{"formula": "Hf2KLaO6", "sg": "Pmm2", "xc": "DFT-HSE06", "calculated Eg^dir [eV]": 5.360}
{"formula": "Ga2NP", "sg": "P3m1", "case": "-1% biaxial strain parallel to (0001)", "xc": "revPBE", "density of states within about 0.2 eV of the Fermi energy [states/eV per atom]": 0.086}
{"formula": "BiGaNb", "sg": "Cc", "xc": "SCAN", "density of states within about 0.4 eV of the Fermi energy [states/eV per atom]": 0.529}
{"formula": "Cs4PF", "sg": "Pmn21", "xc": "optB88-vdW", "remark": "doubtful: it relaxed to a cell whose proportions differ from the given one's by over 8%", "cell volume per atom [Å^3/atom]": 38.6}
{"formula": "Cd2MgO4Sn", "sg": "Amm2", "case": "-1% strain applied along the [010] axis", "xc": "PBE+D3(BJ)", "cell volume per atom [Å^3/atom]": 14.8}
{"formula": "Ag2Ga", "sg": "P-62m", "case": "+0.5% biaxial strain in the (0001) plane", "xc": "PET-OMat-S (machine-learned potential)", "strain energy per atom [meV/atom]": 0.376, "mean in-plane normal stress in the tension-positive convention [GPa]": 0.694}
{"formula": "BaCaH4", "sg": "P-6m2", "xc": "DFT (LDA)", "remark": "doubtful: the gap is so narrow that the bands may be inverted", "me* [m0]": 0.43}
{"formula": "Ge2Si", "sg": "P-6m2", "xc": "AM05", "cell volume per atom [Å^3/atom]": 22.0}
{"formula": "CuNiRu", "sg": "Fmm2", "xc": "DFT-PBE", "maximum distance from Ru to its first-shell neighbors [Å]": 3.117}
{"formula": "LiNbO3-type MnO3Sn", "case": "-1.5% biaxial strain parallel to (0001)", "xc": "PET-OMat-S (machine-learned potential)", "cell volume per atom [Å^3/atom]": 12.1, "observed": "unstrained MnO3Sn (R-3): volume 12.02 Å³/atom (diffraction)"}
{"formula": "CMoN2Nb2", "sg": "P3m1", "xc": "DFT-r2SCAN", "cell volume per atom [Å^3/atom]": 10.7}
{"formula": "ErO8V2Y", "sg": "I-4", "xc": "DFT-PBEsol", "cell length a [Å]": 5.005, "lattice parameter c [Å]": 11.08, "volumetric mass density [g/cm³]": 5.818, "avg. NN distance rNN [Å]": 1.828, "shortest Er nearest-neighbour distance [Å]": 2.333, "maximum distance from Er to its first-shell neighbors [Å]": 2.347}
{"formula": "MoP", "sg": "P-6m2", "case": "-2.4% uniaxial strain along [0001]", "xc": "RPBE+SOC", "density of states within about 0.2 eV of the Fermi energy [states/eV per atom]": 0.413, "⟨vF⟩ [10⁵ m/s]": 5.909}
{"formula": "Cd2GeO6Sn", "sg": "R3", "case": "+1% biaxial strain parallel to (0001)", "xc": "DFT-PBEsol", "me* [m0]": 0.13}
{"formula": "GePbSeTe", "sg": "P4/mmm", "xc": "PET-OMat-S (machine-learned potential)", "remark": "without LO-TO splitting", "maximum zone-center phonon frequency (no LO-TO splitting) [cm-1]": 96}
{"formula": "AuBa2S4Sb", "sg": "Pmmm", "case": "pressure: 1.5 GPa", "xc": "DFT-PBEsol", "cell length a [Å]": 4.136, "b-axis length [Å]": 5.464, "volumetric mass density [g/cm³]": 5.567, "avg. NN distance rNN [Å]": 2.744}
{"formula": "TaNbV", "sg": "Imma", "case": "-2.25% biaxial strain in the (001) plane", "xc": "DFT-PBE", "cell length a [Å]": 5.080, "b-axis length [Å]": 5.186, "lattice parameter c [Å]": 7.543, "volumetric mass density [g/cm³]": 10.86, "avg. NN distance rNN [Å]": 2.712, "shortest V nearest-neighbour distance [Å]": 2.540}
{"formula": "In3GaSe2S2", "sg": "P3m1", "case": "-1.2% biaxial strain in the (0001) plane", "xc": "DFT (LDA)", "direction-averaged hole mass mh (harmonic mean) [m0]": 0.221}
{"formula": "CCr2NNb2", "sg": "P4mm", "case": "-4.5% [100] uniaxial strain, lateral dimensions fixed", "xc": "DFT (LDA)", "density of states within about 0.2 eV of the Fermi energy [states/eV per atom]": 0.359, "strain energy per atom [meV/atom]": 43.87, "uniaxial stress (tension positive) [GPa]": -30.28}
{"formula": "B20 RuSi", "xc": "LAK", "calculated Eg^dir [eV]": 0.484, "observed": "band gap 0.31 eV (activated resistivity)"}
{"formula": "As2Pd2Sr", "sg": "I4/mmm", "case": "+3% (001) biaxial strain, out-of-plane dimension fixed", "xc": "DFT-PBEsol", "strain energy per atom [meV/atom]": 18.79, "mean in-plane normal stress in the tension-positive convention [GPa]": 5.093}
{"formula": "TiNbSi4", "sg": "F222", "xc": "RPBE", "density of states within about 0.2 eV of the Fermi energy [states/eV per atom]": 0.261}
{"formula": "N2O2VY2", "sg": "P-6m2", "case": "pressure: 2.5 GPa", "xc": "DFT-HSE06", "maximum local spin moment [Bohr magnetons]": 1.138}
{"formula": "CoS", "sg": "P4/nmm", "xc": "LDA (VWN)", "net magnetization [μ_B/atom]": 0.06}